DFT results

Calculations on Sc4AlZrN4(0001) surface [P6_3/mmc] with r²SCAN+rVV10 yield a surface energy of 2.05 J/m2. With r2SCAN, we obtain for the (0001) surface of Al5Rh3O12 [R3] (remark: may be polar) a surface energy of 1.65 J/m2. Calculations on Mn2Co2RhSb2 [P-4m2] with r2SCAN yield a bulk modulus of 140 GPa. With HSE06, we obtain for Sc6WO12 [R-3] a computed least direct gap of 4.84 eV. With r²SCAN+rVV10, we obtain for NaBiO3 (sodium metabismuthate) [P-1] a volume of 14.4 Å³/atom. In the lab, NaBiO3 (R-3) shows a volume of 14.30 Å³/atom (diffraction). With r2SCAN, we obtain for V2Mo2O7 [P-1] a shear modulus of 101 GPa and a Young's modulus of 261 GPa. With r2SCAN, we obtain for BaTa2O6 [P-31m] (element: O) an energy of a vacancy of O in a face of 5.74 eV. Calculations on SiS2 (silicon(IV) sulfide) [I-42d] with HSE06 yield a volume of 70.0 Å³/atom. Experimentally, SiS2 (Ibam) has a volume of 24.65 Å³/atom (diffraction). With r2SCAN, we obtain for TiAl4C4 [P-3m1] a formation energy of -0.33 eV/atom. With r²SCAN+rVV10, we obtain for the H interstitial in Sc4SbAs3 [Pm-3m] a change of the cell's net moment with one H atom added of 0.00 μB. Calculations on Li2ZnTi21Se42I [R3] with r²SCAN+rVV10 yield a volume of 25.7 Å³/atom. With r²SCAN+rVV10, we obtain for KNaCdTe2 [P3m1] a volume of 33.6 Å³/atom.